- Sr3In2O5Se (space group P4/mmm, no. 123): DFT-r2SCAN (remark: without LO-TO splitting) top optical phonon 706 cm⁻¹
- BaPd2P2 (space group P4/mmm, no. 123): PET-OMat-S (machine-learned potential) energy of formation -0.80 eV per atom
- Ruddlesden-Popper Sr2MnO4, (100)-plane biaxial strain: -1.2%: SevenNet-l3i5 (machine-learned potential) (remark: not the ground state; without LO-TO splitting) top optical phonon 489 cm⁻¹
- AuAg2Zn (space group C2/m): DFT-r2SCAN density of states within about 0.4 eV of the Fermi level 0.275 states/eV per atom
- CuRh3 (space group P4/mmm, no. 123): DFT-PBEsol elastic Debye temperature 465.0 K
- V6Nb (space group R-3), on the lattice of Ta6Nb: BEEF-vdW density of states within about 0.2 eV of the Fermi level 2.122 states/eV per atom
- SbInSe2 (space group R3m, no. 160), using the AlInSe2 cell parameters: DFT-r2SCAN density of states within about 0.2 eV of the Fermi level 0.229 states/eV per atom, mean Fermi velocity 7.985 10⁵ m/s
- MgCd4S2Se3 (space group R3m, no. 160): Hartree-Fock volume 28.9 Å³ per atom
- AuRhIn2 (space group P4/mmm, no. 123), using the IrRhIn2 cell parameters: r2SCAN+rVV10+SOC density of states within about 0.2 eV of the Fermi level 0.333 states/eV per atom, mean Fermi velocity 8.650 10⁵ m/s
- Mg6InAl (space group P4/mmm, no. 123): DFT-PBEsol resistivity at 300 K 6.0 μΩ cm
- InGaAlN3 (space group Cm, no. 8), (010)-plane biaxial strain: +0.8%: SevenNet-0 (machine-learned potential) volume 12.8 Å³ per atom
- SrPtP (space group P63/mmc): PBEsol+SOC energy of formation -1.09 eV per atom
- H5NCl2 (space group Imm2): DFT (LDA) mean electron mass 0.42 electron masses
- lithium aluminum telluride (space group P3m1, no. 156): DFT-r2SCAN lattice constant a 4.069 Å, lattice constant c 7.420 Å, density 4.512 g/cm³, mean distance to the nearest neighbour 2.765 Å [experimental value: a = 4.481, c = 7.096 Å (single crystal, single-crystal X-ray diffraction)]
- Nb3CN2 (space group Ima2, no. 46): DFT-r2SCAN resistivity at 300 K 34.7 μΩ cm
- Ti3S3Se2Te (space group P3m1, no. 156), using the Mo3S3Se2Te cell parameters: rVV10 density of states within about 0.2 eV of the Fermi level 0.736 states/eV per atom
- Fe3GaAl2 (space group P4/mmm, no. 123), (001)-plane biaxial strain: -2.4%: DFT-HSE06 density of states within about 0.2 eV of the Fermi level 0.300 states/eV per atom, spin polarisation near the Fermi level -43.27 %, largest spin moment on one atom 2.702 μB, energy relative to the unstrained cell 80.51 meV/atom, mean in-plane stress, positive in tension -15.25 GPa
- Ti2CN (space group Cmc21, no. 36): OFR2 (remark: doubtful: the average over energy may be far from the value at the Fermi level itself, and can even change the other way) density of states within about 0.2 eV of the Fermi level 0.699 states/eV per atom
- KAgPtF6 (space group P312, no. 149): rev-vdW-DF2 (remark: doubtful) mean electron mass 4.42 electron masses
- Li2NaTa3O9 (space group P-3m1, no. 164): r2SCAN+D3(BJ)-ATM volume 12.2 Å³ per atom
- Hg2ZnSeTe2 (space group Imm2, no. 44): PET-OMat-S (machine-learned potential) (remark: without LO-TO splitting) top optical phonon 169 cm⁻¹
- Cd2ZnSe3 (space group I-4m2, no. 119): vdW-DF3-opt1 computed band gap 0.64 eV [experimental value: Cd2ZnSe3 (alloy, P63mc): band gap = 1.99 eV (295 K, photoluminescence)]
- Pd2CuSn2 (space group P-3m1, no. 164): DFT-PBEsol lowest optical phonon at the zone centre (negative if imaginary) 80.35 cm⁻¹
- CdAsO2Cl (space group P21/m, no. 11), using the CdSbO2Cl cell parameters: DFT-r2SCAN lowest optical phonon at the zone centre (negative if imaginary) -265.1 cm⁻¹, mean electronic relative permittivity 3.997, long-wavelength refractive index (mean over directions) 1.999
- Y2Mn2Ga (space group Cmmm, no. 65): DFT-PBEsol energy of formation -0.15 eV per atom
- B2NP (space group Pmn21, no. 31), +1.8% [100]/[010] shear strain: DFT-HSE06 computed smallest direct gap 1.550 eV
- In6PAs4Sb (space group P3m1): DFT (LDA) computed band gap 0.00 eV
- Ta10SiGe (space group C2/m, no. 12): PET-OMat-S (machine-learned potential) bulk modulus 184 GPa
- 1T-hafnium diselenide, [1-100] axis strained by +1.6%, remaining dimensions unchanged: PET-MAD-S 1.6+D3(BJ) (machine-learned potential) (remark: without LO-TO splitting) top optical phonon 226 cm⁻¹
- MgHfPtZn (space group F-43m), +1.5% biaxial strain in the (001) plane, other dimensions held: MACE-MPA-0 (machine-learned potential) energy relative to the unstrained cell 6.229 meV/atom, mean in-plane stress, positive in tension 3.711 GPa
- SrMn2Cl6 (space group P-31m, no. 162): DFT-r2SCAN net moment 1.11 μB per atom
- Hf2N2O (space group I4/mmm, no. 139): DFT-HSE06 (remark: without LO-TO splitting) top optical phonon 802 cm⁻¹